Computed values

* rhombohedral AsInSeZn (R3m), Ga_Zn, 1/7 substitution: HSE06 calculated largest Eg near the Fermi energy 0.587 eV, calculated electronic gap between occupied and empty levels 0.000 eV
* zinc blende AlN, Hf_Al, doped with 3.7% hafnium: TPSSh calculated largest Eg near the Fermi energy 3.702 eV, calculated electronic gap between occupied and empty levels 0.000 eV; vs measured: undoped AlN (zincblende, F-43m): band gap = 5.34 eV
* Cd4STe3 (Amm2), As substituting for S, 1 in 4: HSE06 calculated largest Eg near the Fermi energy 1.048 eV, calculated electronic gap between occupied and empty levels 0.000 eV
* orthorhombic Al5As8Ga3 (Pmm2), Ga_Al^{0} (site 2 of 4), 64-atom host supercell: DD-r2SCANH calculated largest Eg near the Fermi energy 2.233 eV, calculated electronic gap between occupied and empty levels 2.233 eV
* tetragonal AgCuHgS4Si (I-4): HSE06 calculated largest Eg near the Fermi energy 1.469 eV, calculated electronic gap between occupied and empty levels 1.469 eV
* orthorhombic SSe3W2 (Imm2), Li_i^{0}, 24-atom host supercell: HSE06 (remark: doubtful: the cells may differ in a second way, such as a distortion that only some of them made, so their differences needn't come from the stated change) calculated largest Eg near the Fermi energy 1.243 eV
* β-Y2NCl3 (C2/m): RS-DDH calculated largest Eg near the Fermi energy 3.802 eV, calculated electronic gap between occupied and empty levels 3.802 eV
* orthorhombic AsCaMgPSr (Cmc2_1): mBJ calculated largest Eg near the Fermi energy 1.736 eV, calculated electronic gap between occupied and empty levels 1.736 eV
* SrCaY4S8 (R3m): HSE06 calculated largest Eg near the Fermi energy 3.480 eV, calculated electronic gap between occupied and empty levels 3.480 eV
* orthorhombic AsCa2MgP (Cmc2_1), As_P^{0}, 30-atom host supercell: mTASK calculated largest Eg near the Fermi energy 2.628 eV, calculated electronic gap between occupied and empty levels 2.628 eV
* B-Nb2O5 (C2/c), vanadium incorporated on the Nb sublattice, 1/8 substitution: mBEEF calculated largest Eg near the Fermi energy 2.693 eV, calculated electronic gap between occupied and empty levels 2.693 eV; vs measured: undoped Nb2O5 (amorphous): band gap = 3.4 eV
* orthorhombic Al4CO4 (Cmc2_1), Pt_Al (site 1 of 3), 1/24 substitution: vdW-DF-C09 calculated largest Eg near the Fermi energy 2.057 eV, calculated electronic gap between occupied and empty levels 0.359 eV
* trigonal Cl6GeTlV (P312): HSE06 (remark: doubtful) calculated largest Eg near the Fermi energy 1.845 eV
* monoclinic I4Tl2Zn (P2_1), v_I^{0} (site 2 of 4), 28-atom host supercell: LDA calculated largest Eg near the Fermi energy 2.311 eV, calculated electronic gap between occupied and empty levels 0.000 eV
* Hg2Zn4SeTe5 (P3m1): HSE06 calculated largest Eg near the Fermi energy 0.627 eV, calculated electronic gap between occupied and empty levels 0.627 eV
* FrAsTeO6 (P312), neutral O vacancy, 27-atom cell: HSE06 calculated largest Eg near the Fermi energy 3.692 eV, calculated electronic gap between occupied and empty levels 3.692 eV
* dolomite-type B2CaO6Sn, v_B^{0}, 40-atom host supercell: r2SCAN+D3(BJ) calculated largest Eg near the Fermi energy 2.662 eV, calculated electronic gap between occupied and empty levels 1.021 eV
* InGaPAs (P2221), Sb substituting for As, 1 in 8: r²SCAN calculated largest Eg near the Fermi energy 0.679 eV, calculated electronic gap between occupied and empty levels 0.679 eV
* Rb2CoI4 (P21/m): HSE06 calculated largest Eg near the Fermi energy 3.019 eV, calculated electronic gap between occupied and empty levels 3.019 eV, highest spin magnetic moment among all atomic sites 2.549 Bohr magnetons
* tetragonal CdCu2GeSe4: HSE06 (remark: doubtful) calculated largest Eg near the Fermi energy 0.900 eV; vs measured: band gap = 1.2 eV (tetragonal stannite, single crystal, 300 K, optical absorption)
* triclinic GeSbScTe4 (P1), v_Te^{0} (next to 2 Ge and 3 Sb), 28-atom host supercell: HSE06 calculated largest Eg near the Fermi energy 0.477 eV, calculated electronic gap between occupied and empty levels 0.477 eV
* monoclinic AlAs3In3Sb (Pm), Al_In^{0} (next to 4 As), 32-atom host supercell: GW (G0W0@r2SCAN) calculated largest Eg near the Fermi energy 0.461 eV, calculated electronic gap between occupied and empty levels 0.461 eV
* M-O4TaY (C2/c), Mn_Ta, 1/4 substitution: HSE06 calculated largest Eg near the Fermi energy 2.846 eV, calculated electronic gap between occupied and empty levels 2.846 eV, total spin magnetic moment of the cell 2 Bohr magnetons, highest spin magnetic moment among all atomic sites 1.678 Bohr magnetons; vs measured: undoped O4TaY (C2/c): band gap = 5.0 eV (transmittance)
* NaSrVF6 (P312), neutral F vacancy, 27-atom cell: r2SCAN+D3(BJ) calculated largest Eg near the Fermi energy 4.344 eV, calculated electronic gap between occupied and empty levels 0.000 eV